Computed values

Potassium replacing rubidium in ordered Cs$_{0.5}$Rb$_{0.5}$BrF (space group #107) (1 of 5 replaced) was studied in mBEEF, where its calculated largest spacing between adjacent energy levels near the Fermi level equals 3.121 eV and its calculated energy of the lowest unoccupied state relative to the highest occupied state equals 3.121 eV.

Within GW (G0W0@r2SCAN), KCaCl3 (space group Cmcm) is found to have a calculated largest spacing between adjacent energy levels near the Fermi level of 8.560 eV and a calculated energy of the lowest unoccupied state relative to the highest occupied state of 8.560 eV.

Rb6Ag6SbSe17 (space group C2) was studied in DFT-HSE06, where its calculated largest spacing between adjacent energy levels near the Fermi level equals 1.216 eV, its calculated energy of the lowest unoccupied state relative to the highest occupied state equals 1.216 eV and its maximum atom-resolved spin moment equals 0.304 μB.

Al7As2Sb5 (space group P1) was studied in TASK, where its calculated largest spacing between adjacent energy levels near the Fermi level equals 1.571 eV and its calculated energy of the lowest unoccupied state relative to the highest occupied state equals 1.571 eV.

Within DFT-HSE06, the point defect Cl_{O} (3-fold site) in strontium pyrotantalate (Sr2Ta2O7) (space group C2/m) (1 in 21) is found to have a calculated largest spacing between adjacent energy levels near the Fermi level of 3.378 eV, a calculated energy of the lowest unoccupied state relative to the highest occupied state of 2.142 eV and a M_tot per cell of 1 μB. In experiments on undoped Sr2Ta2O7 (Cmcm), the band gap is 4.6 eV.

The neutral point defect V_{Zn} in YZnGeN3 (space group Cc) (36-atom cell) was studied in DFT-PBEsol, where its calculated largest spacing between adjacent energy levels near the Fermi level equals 1.957 eV and its calculated energy of the lowest unoccupied state relative to the highest occupied state equals 0.102 eV.

hexagonal delafossite ScCuO2 was studied in DD-r2SCANH, where its calculated largest spacing between adjacent energy levels near the Fermi level equals 3.972 eV and its calculated energy of the lowest unoccupied state relative to the highest occupied state equals 3.972 eV. Measurements on ScCuO2 (phase not stated) find an optical gap of 3.3 eV.

Within DFT-HSE06, P substituting for N in LaCN2F (space group Cmcm) (1 in 20) is found to have a calculated largest spacing between adjacent energy levels near the Fermi level of 3.386 eV and a calculated energy of the lowest unoccupied state relative to the highest occupied state of 3.386 eV.

Within M11, the neutral point defect F_{i} in cubic perovskite strontium metasilicate (40-atom cell) (remark: doubtful: a hybrid seldom loses a moment, so this one has probably kept a false state from its start) is found to have a calculated largest spacing between adjacent energy levels near the Fermi level of 5.083 eV, a calculated energy of the lowest unoccupied state relative to the highest occupied state of 0.000 eV, a M_tot per cell of 0.000 μB and a maximum atom-resolved spin moment of 0.000 μB.

The point defect Zn_{Li} (site 2 of 2) in Li6CoO4 (space group P42/nmc) (1 in 24) was studied in DFT-PBEsol (remark: doubtful: this method may have relaxed the cell to another structure than the given one), where its calculated largest spacing between adjacent energy levels near the Fermi level equals 0.379 eV and its calculated energy of the lowest unoccupied state relative to the highest occupied state equals 0.000 eV.

The neutral point defect V_{O} (5-fold site) in Sr2ScRuO6 (space group C2/m) (30-atom cell) was studied in DFT-HSE06 (remark: not the ground state), where its calculated largest spacing between adjacent energy levels near the Fermi level equals 0.811 eV, its calculated energy of the lowest unoccupied state relative to the highest occupied state equals 0.000 eV, its M_tot per cell equals 9 μB and its maximum atom-resolved spin moment equals 2.647 μB.

Within DFT-r2SCAN, the point defect Lu_{Pt} in MgAgAs-type TiPtGe (6.25% Lu) (remark: doubtful: the cell's symmetry or starting geometry may have kept it from a lower structure) is found to have a calculated largest spacing between adjacent energy levels near the Fermi level of 0.568 eV and a calculated energy of the lowest unoccupied state relative to the highest occupied state of 0.568 eV.

Within DFT-HSE06, K2Bi8Se13 (space group P-1) is found to have a calculated largest spacing between adjacent energy levels near the Fermi level of 1.359 eV and a calculated energy of the lowest unoccupied state relative to the highest occupied state of 1.359 eV. When K2Bi8Se13 (β, P21/m) is measured, the optical gap is 0.54 eV (approximate value, optical).

Within DFT-HSE06, the point defect Sn_{Ge} (6-fold site) in CaGe2O5 (space group Pbam) (1 in 8) is found to have a calculated largest spacing between adjacent energy levels near the Fermi level of 4.712 eV and a calculated energy of the lowest unoccupied state relative to the highest occupied state of 4.712 eV.

The neutral point defect V_{O} (site 3 of 3) in AgInSe2O8 (space group C2/m) (36-atom cell) was studied in GW (G0W0@r2SCAN), where its calculated largest spacing between adjacent energy levels near the Fermi level equals 3.887 eV and its calculated energy of the lowest unoccupied state relative to the highest occupied state equals 3.887 eV.

Within r2SCAN0, NbSi26C27 (space group F-43m) is found to have a calculated largest spacing between adjacent energy levels near the Fermi level of 2.632 eV and a calculated energy of the lowest unoccupied state relative to the highest occupied state of 0.000 eV.

The point defect Ag_{Cd} (site 3 of 5) in Cd5Zn2Se7 (space group R3m) (20% Ag) was studied in DFT-HSE06, where its calculated largest spacing between adjacent energy levels near the Fermi level equals 0.640 eV and its calculated energy of the lowest unoccupied state relative to the highest occupied state equals 0.000 eV.

Within DFT-PBEsol, the point defect Au_{Mo} in strontium molybdate(VI) (SrMoO4) (space group C2/c) (1 in 4) (remark: doubtful: two programs disagree under PBEsol) is found to have a calculated largest spacing between adjacent energy levels near the Fermi level of 1.691 eV.

Within vdW-DF-C09, the point defect Ru_{Rh} in RhTe6I3 (space group R-3c) (1 in 4) is found to have a calculated largest spacing between adjacent energy levels near the Fermi level of 0.785 eV and a calculated energy of the lowest unoccupied state relative to the highest occupied state of 0.000 eV.

Within DFT-HSE06, RbLiCd3O4 (space group Cm) is found to have a calculated largest spacing between adjacent energy levels near the Fermi level of 2.106 eV and a calculated energy of the lowest unoccupied state relative to the highest occupied state of 2.106 eV.

The neutral point defect P_{i} in SrP4 (space group P21/c) (30-atom cell) was studied in DSH (remark: doubtful: the moment doesn't fit the electron count, so bands are partly filled on this k-mesh), where its calculated largest spacing between adjacent energy levels near the Fermi level equals 0.727 eV, its calculated energy of the lowest unoccupied state relative to the highest occupied state equals 0.000 eV, its M_tot per cell equals 0.500 μB and its maximum atom-resolved spin moment equals 0.112 μB.

thortveitite-type Sc2Ge2O7 (space group C2/m) was studied in r2SCANh, where its calculated largest spacing between adjacent energy levels near the Fermi level equals 6.129 eV and its calculated energy of the lowest unoccupied state relative to the highest occupied state equals 6.129 eV.

Within DD-r2SCANH, the neutral point defect Al_{As} (next to 4 Al) in InAl4P2As3 (space group I-4m2) (30-atom cell) (remark: doubtful) is found to have a calculated largest spacing between adjacent energy levels near the Fermi level of 0.601 eV.

ilmenite-type nickel titanium trioxide was studied in DFT-HSE06 (remark: not the ground state), where its calculated largest spacing between adjacent energy levels near the Fermi level equals 3.936 eV, its calculated energy of the lowest unoccupied state relative to the highest occupied state equals 3.936 eV and its maximum atom-resolved spin moment equals 1.733 μB. Measurements on NiTiO3 (R-3) find an ordered moment of 2.25 μB (powder, for Ni, neutron diffraction).